According to PBE, MnCuCd2 (P4/mmm) has a length of lattice vector a of 3.096 angstrom, a c-axis length of 7.195 angstrom, a crystallographic density Dx of 8.269 g cm⁻³, a ⟨dNN⟩ of 2.804 angstrom, a shortest Mn–X distance (X in the first shell) of 2.893 angstrom and a distance from manganese to the furthest atom in its first coordination sphere of 3.096 angstrom.
According to SevenNet-l3i5+D3(BJ) (machine-learned potential), Mo4S7Se (P3m1) has a bulk modulus B0 of 61 GPa.
At the WC level, CrMnSe2 (P4/mmm) shows an electronic DOS in a window of about ±0.2 eV centered on the Fermi energy of 0.484 states/eV per atom, a mean Fermi speed of 5.512 10⁵ m/s, a spin polarisation in the vicinity of the Fermi level of 35.04 % and a largest atomic spin magnetic moment of 4.216 Bohr magnetons.
Measurements on BaO (Fm-3m) find a longitudinal speed of sound of 4.528 km/s (rock salt, 296 K, adiabatic, Hill average of single-crystal constants, ultrasonic pulse), a transverse speed of sound of 2.43 km/s (rock salt, polycrystal) and a Debye temperature of 296.4 K (rock salt, 280 K, from elastic constants, Hill average of single-crystal constants). According to rigid-ion Morse (force field), rock-salt baria has a longitudinal sound velocity vl (polycrystalline) of 3.969 km s⁻¹, a speed of sound (shear waves, polycrystal) of 2.186 km s⁻¹ and an elastic-constant Debye temperature TD of 263.6 K.
At the r²SCAN level, Si3C2Ge (P3m1) shows a calculated energy band gap of 0.00 eV.
At the PBE level, hexagonal tin germanide SnGe (P63/mmc, #194) (remark: doubtful) shows a relative energy E_rel (reference: I-4m2 structure) of 30.49 meV/atom.
When unstrained BaTiO3 (Amm2) is measured, the highest zone-centre phonon is 532 cm⁻¹ (Raman scattering). At the PBEsol level, orthorhombic BaTiO3 (barium titanium oxide) (Amm2, #38) (-1% biaxial strain in the (010) plane) (remark: without LO-TO splitting) shows a maximum zone-center phonon frequency (no LO-TO splitting) of 511 cm⁻¹.
According to r²SCAN, TiPtCuAl3 (Amm2) (at 1.5 GPa) has a distance from aluminum to the furthest atom in its first coordination sphere of 2.833 angstrom and a volume change of -0.995 %.